DFT results

ThCl4 (I41/a), (100) surface, 6.4 Å film; HSE06 (remark: doubtful: the cells may differ in a second way, such as a distortion that only some of them made, so their differences needn't come from the stated change); electron affinity χ: 3.3 eV
HfZrTi2Sn2S12 (P1, no. 1); r²SCAN+D3(BJ); enthalpy of formation: -1.3 eV/atom
La3PdZn (C2/m); PBEsol; enthalpy of formation: -0.4 eV/atom
ScAgAs2 (P4/nmm); PET-OMat-S (machine-learned potential); V/N: 19 Å³/atom
Eu-Cd-Sn compound EuCdSn (P63mc, no. 186); r2SCAN; spin polarisation near the Fermi level: 94.39 %; largest single-site spin moment (m_max): 6.550 μB
titanium niobium carbide Ti2NbC (C2/m, no. 12), (010) surface plane, slab thickness = 10.6 Å; PET-OMat-S (machine-learned potential); E_surf: 2.2 J/m^2
Hf2MoGa5 (I4/mmm), neutral Ga-on-Hf antisite, 32-atom cell; r²SCAN+SOC; DOS within ~0.4 eV of EF: 0.435 states/eV per atom
Ra2FeTaO6 (Fm-3m); r2SCAN (remark: not the ground state); largest single-site spin moment (m_max): 4.097 μB
Nb-Mo compound NbMo6 (R-3, no. 148), (10-10) surface plane, slab thickness = 6.8 Å; PBEsol; E_surf: 3.3 J/m^2
GaGeSb(11-20) (R-3m, no. 166), slab thickness = 8.4 Å; HSE12 (remark: doubtful: it includes the strain energy of another functional's geometry); E_surf: 0.7 J/m^2
Hf4TaC5 (R-3m), neutral C vacancy (site 1 of 3), 30-atom cell, from the pure elements; optB88-vdW (remark: doubtful: it includes the strain energy of another functional's geometry); formation energy: 1.7 eV
Cd3Zn2S3Se2 (Imm2, no. 44), point defect Li_{i}×, relative to the pure elements, supercell of 30 atoms; SG4 (remark: doubtful: it includes the strain energy of another functional's geometry); formation energy: 0.0 eV
strontium aluminum germanide Sr3Al2Ge4 (C2/m, no. 12); SCAN; theoretical bandgap energy: 0.0 eV
Nb4SeS7 (P3m1, no. 156); GFN1-xTB (tight binding) (remark: doubtful: it relaxed to a cell whose proportions differ from the given one's by over 8%); DOS within ~0.4 eV of EF: 1.000 states/eV per atom; E_mix (ref. NbSe2 and NbS2, both P-3m1): -25.03 meV/atom
Co-Pt-Ni compound CoPt3Ni4 (C2, no. 5); HSE06; net magnetic moment μ: 0.9 μB per atom
manganese gallium germanide Mn4GaGe3 (R3, no. 146), point defect V_{Ge}×, relative to the pure elements, supercell of 32 atoms; r2SCAN (remark: doubtful: it includes the strain energy of another functional's geometry); formation energy: 1.2 eV
Nb-Ta-Mo-W compound Nb2TaMo3W3 (Cm, no. 8); HISS; DOS within ~0.4 eV of EF: 0.389 states/eV per atom
Hf2TaSSe5 (P3m1, no. 156); r²SCAN+D3(BJ)-ATM; DOS within ~0.4 eV of EF: 0.254 states/eV per atom
Ti-In compound Ti3In2 (R-3m, no. 166), (0001) surface plane, slab thickness = 14.6 Å; PBEsol; net magnetic moment μ: 0.1 μB per atom
barium platinum arsenide BaPt2As2 (I4/mmm, no. 139); r2SCAN; DOS within ~0.4 eV of EF: 0.434 states/eV per atom
Ir-Co-Pt compound IrCo2Pt (P4/nmm, no. 129), (100) surface plane, slab thickness = 3.7 Å; HSE06; DOS within ~0.2 eV of EF: 0.322 states/eV per atom; spin polarisation near the Fermi level: -5.04 %
tin germanide SnGe7 (Imm2, no. 44), point defect Al_{Ge} (site 7 of 7), 1-in-28 replacement; PBEsol; DOS within ~0.4 eV of EF: 0.127 states/eV per atom
CuIn2PSe2(100) (I-4m2, no. 119), slab thickness = 6.2 Å; HSE12; theoretical bandgap energy: 0.3 eV
Ca-Pd-Ag compound Ca3Pd2Ag (P4/mmm, no. 123), point defect Au_{Ag}, 1-in-4 replacement; HSE06; DOS within ~0.4 eV of EF: 0.324 states/eV per atom
titanium iridium phosphide TiIrP (P-62m, no. 189), (10-10) surface plane, slab thickness = 16.1 Å; PET-OMat-S (machine-learned potential); E_surf: 2.0 J/m^2
LiReO3 (R3c); r2SCAN; length of lattice vector a: 5.059 Å; lattice parameter c: 13.49 Å; D_calc: 8.036 g/cc; average distance from each atom to its closest neighbor: 1.940 Å; shortest interatomic distance: 1.921 Å; vs experiment: a = 5.096, c = 13.4 Å (LiNbO3 type, X-ray powder diffraction)
La6PS5 (C2/m, no. 12); HSE06 (remark: doubtful: it includes the strain energy of another functional's geometry); enthalpy of formation: -2.3 eV/atom
manganese cobalt copper nitride MnCo2CuN (P2/m, no. 10), point defect Cr_{Cu}, 1-in-6 replacement; PBEsol (remark: doubtful); DOS within ~0.4 eV of EF: 0.942 states/eV per atom; spin polarisation near the Fermi level: -22.33 %; M_tot per cell: 19.53 μB; largest single-site spin moment (m_max): 2.273 μB
lutetium vanadium oxide LuVO4 (C2/c, no. 15), point defect Y_{V}, 1-in-4 replacement; B3PW91; theoretical largest energy gap near the Fermi level: 2.389 eV; theoretical HOMO-LUMO gap: 2.389 eV; M_tot per cell: 2 μB; largest single-site spin moment (m_max): 0.593 μB; vs experiment: undoped LuVO4 (I41/amd): band gap = 3.87 eV (luminescence excitation spectra)
ruthenium aluminum oxide RuAlO4 (P21/c, no. 14), point defect N_{O} (next to 2 Al and 1 Ru), 1-in-24 replacement; r²SCAN+D3(BJ)-ATM (remark: doubtful: it includes the strain energy of another functional's geometry); energy of substitution: 3.8 eV
Mn-Fe compound MnFe3 (P4/mmm, no. 123), point defect Cr_{Mn}, 25% Cr doping; PBEsol (remark: doubtful); DOS within ~0.4 eV of EF: 0.995 states/eV per atom; spin polarisation near the Fermi level: 31.21 %; M_tot per cell: 27.35 μB; largest single-site spin moment (m_max): 2.351 μB
RhPdAs (P-62m), (10-10) surface, 11.1 Å film; PBEsol; DOS within ~0.2 eV of EF: 0.409 states/eV per atom